DFT results

- SrBi2O6 (P-31m, No. 162): r2SCAN+rVV10 formation energy per atom -1.55 eV per atom
- monoclinic CaGa2O4: r2SCAN total magnetic moment per atom 0.00 μB per atom
- CsRe3Te3 (P63/m, No. 176): r2SCAN+rVV10 crystal density 9.03 g/cm³, E_coh per atom 4.76 eV per atom, density of states at the Fermi energy 0.658 per eV per atom
- Sc3Pt3AlSi2 (P-62m, No. 189), compare: mixture: PBE equilibrium volume V_0 (GGA-PBE) 16.71 Å³ per atom, formation energy (DFT-PBE) -1.160 eV per atom
- LuBO3 (Pnma, No. 62): PBE formation energy per atom -3.04 eV per atom
- NiCo(SeO3)2 (P21/c, No. 14): a study of an altermagnet's splitting in HSE06 (with r2SCAN's k-mesh correction) (remark: from a coarse k-mesh) HSE06-calculated average altermagnetic (AM) splitting of opposite-spin bands 0.024 eV
- RbGd2CuSe4 (Cmcm, No. 63): r2SCAN+rVV10 atomic volume 26.4 Å³ per atom [experiment: volume 26.63 Å³/atom (diffraction)]
- Ti2Cu3 (P4/nmm, No. 129): r2SCAN largest local moment 0.42 Bohr magnetons, magnetisation μ_0M 0.00 T, absolute value of the spin polarization at E_F 0.0 %, min(E_non-FM) − E_FM -7 meV per magnetic atom
- RbNaO (R-3m, No. 166): vdW-DF3-opt2 total magnetic moment per atom 0.00 μB per atom
- LaAlSiTe (P-3m1, No. 164): r2SCAN+rVV10 total magnetic moment per atom 0.00 μB per atom
- LiAlSi2O6 (P21212), temperature: 1200: PET-MAD corrected by r2SCAN, by classical dynamics at 300 K linear thermal expansivity at 300 K by molecular dynamics using an interatomic potential corrected by density functional theory 6.1 ×10⁻⁶ K⁻¹
- LiMn2F5 (Cmcm, No. 63): r2SCAN+U largest local moment 4.20 Bohr magnetons, magnetisation μ_0M 0.00 T, min(E_non-FM) − E_FM -9 meV per magnetic atom
- Co3Fe8O16 (P2/m, No. 10): r2SCAN+U formation energy per atom -1.53 eV per atom
- CmIrAl (Pnma): r2SCAN formation energy per atom -0.92 eV per atom
- SrB8O7N4 (C2): r2SCAN crystal density 2.69 g/cm³, energy relative to competing phases 65 meV per atom, E_coh per atom 6.70 eV per atom
- MnF2 (Fm-3m, No. 225): HSE06+D3 formation energy per atom -2.92 eV per atom [experiment: MnF2 (P42/mnm): formation enthalpy -189 kcal/mol (single crystal, 298 K)]